Computed values

r2SCAN+U gives Pd3V2F12 [R-3] a mean atomic volume of 13.1 Å3/atom.
GGA-PBE gives NaAlSe2 [I4/mcm] a density of 3.65 g/cm^3, a decomposition energy ΔE_d (compound minus competing phases) of 19 meV atom⁻¹ and a cohesive energy per atom of 3.46 eV atom⁻¹.
G0W0 with the Bethe-Salpeter equation (from r2SCAN) gives Li3TaSe4 [P-43m] a lowest zero-momentum exciton energy E_X (G0W0/BSE) of 3.36 eV and a theoretical exciton binding energy included in the optical gap of 1.57 eV.
PBEsol+DMFT at 600 K gives BaLa2Cr2TiO9 [Cmmm] a relative DMFT spectral weight of the magnetic ions at the poorer gap edge (taken as 0 for no gap or a gap set by a wide band) of 40 %.
r²SCAN predicts that RuB [I41md] has a B_0 of 319 GPa. Measurements on RuB (P-6m2) find a bulk modulus of 261 GPa (powder).
r2SCAN+U+rVV10 gives K2MoBr4 [P4/mmm] a density of 3.47 g/cm^3 and a decomposition energy ΔE_d (compound minus competing phases) of 60 meV atom⁻¹.
r2SCAN+U predicts that Rb2KVF6 [P21/c] has a B_0 of 41 GPa.
GGA-PBE gives LaSnTe [I4/mmm] a magnetic moment per atom of 0.00 μB/atom.
r2SCAN+U predicts that Ni6SiO8 [Fm-3m] has a density of 5.94 g/cm^3.
r2SCAN+U gives FeO [P42/mmc] a magnetic moment per atom of 0.00 μB/atom.
r2SCAN+rVV10 gives MgCd(BF4)F3 [R-3] a mean atomic volume of 11.6 Å3/atom.
r2SCAN+rVV10 fit to orders, Monte Carlo predicts that Mn2CrI4Br3 [R-3m] (transition: Curie) has a Curie temperature from energy mapping of 171 K.
r2SCAN+U gives MgNiGeO4 [Imma] an E_f of -2.06 eV atom⁻¹.
r2SCAN+U predicts that CaCo4O5 [Pna21] has a maximum local magnetic moment of 2.47 μB, a magnetization of 0.00 T and a magnetic energy difference ΔE = E_other − E_FM (lowest-energy other order) of -43 meV per magnetic atom.
r²SCAN predicts that ThCo2As2 [I4/mmm] has a density of 9.97 g/cm^3, a cohesive energy per atom of 4.94 eV atom⁻¹ and a N(E_F) of 0.30 per eV per atom.
r²SCAN gives Pb2GaSbO6 [Fm-3m] an E_f of -1.53 eV atom⁻¹.
r2SCAN+U predicts that Cr2O3F [Pc] has a maximum local magnetic moment of 2.18 μB, a magnetization of 0.97 T, an absolute spin polarisation at the Fermi level of 100 % and a magnetic energy difference ΔE = E_other − E_FM (lowest-energy other order) of 33 meV per magnetic atom.
r2SCAN+U+rVV10 gives Li2MnF4 [C2/c] an E_f of -3.04 eV atom⁻¹.
r²SCAN gives Sr3MgTa2O9 [P-3m1] a B_0 of 155 GPa.
HSE predicts that B2O2NH [C2] has a theoretical band gap E_g of 6.29 eV.
GGA-PBE gives LaFeRh4 [Cmmm] a mean atomic volume of 17.2 Å3/atom.
r²SCAN predicts that Rb4MoO4(O2) [C2] has a mean atomic volume of 22.6 Å3/atom.
HSEsol gives KNa2Zn3Sb3 [P-62m] a theoretical smallest direct band-gap energy E_g,dir of 1.04 eV, a density of 4.20 g/cm^3 and a decomposition energy ΔE_d (compound minus competing phases) of 52 meV atom⁻¹.
GGA-PBE gives NdScSi [I4/mmm] (remark: 4f moments left out) a maximum local magnetic moment of 0.19 μB, a magnetization of 0.12 T, an absolute spin polarisation at the Fermi level of 17 % and a magnetic energy difference ΔE = E_other − E_FM (lowest-energy other order) of 3 meV per magnetic atom.
r2SCANh gives alpha-NaAlO2 [R-3m] a theoretical smallest direct band-gap energy E_g,dir of 6.87 eV, a density of 3.66 g/cm^3 and a decomposition energy ΔE_d (compound minus competing phases) of 26 meV atom⁻¹. Measurements on it find a density of 3.61 g/cm³ (α-NaFeO2 type, high-pressure form, synthesised at 110 kbar and 900 C).
r2SCAN+U+rVV10 gives Rb2CoPdCl6 [P-3m1] a maximum local magnetic moment of 2.65 μB, a magnetization of 0.00 T and a magnetic energy difference ΔE = E_other − E_FM (lowest-energy other order) of -24 meV per magnetic atom.
r²SCAN predicts that orthorhombic CrB has a density of 6.32 g/cm^3, a cohesive energy per atom of 5.25 eV atom⁻¹ and a N(E_F) of 0.609 per eV per atom. As measured, it has a density of 6.1 g/cm³ (orthorhombic, 298 K).
r²SCAN gives SrC2-II [C2/c] a density of 3.21 g/cm^3 and a cohesive energy per atom of 5.82 eV atom⁻¹. Measurements on SrC2 (tetragonal, I4/mmm) find a density of 3.2 g/cm³.
GW (G0W0@r2SCAN) predicts that AlPO4 [Cmcm] has a theoretical band gap E_g of 9.03 eV. Experimentally, AlPO4 (phase not stated) has an optical gap of 8.1 eV.
r²SCAN predicts that LiAlSiS4 [I-4] has an E_f of -1.16 eV atom⁻¹.
r2SCAN+rVV10 gives RbCa2InBr6 [Pmn21] a mean atomic volume of 33.3 Å3/atom.
vdW-DF-cx predicts that LiSmS2 [R-3m] has a mean atomic volume of 20.8 Å3/atom.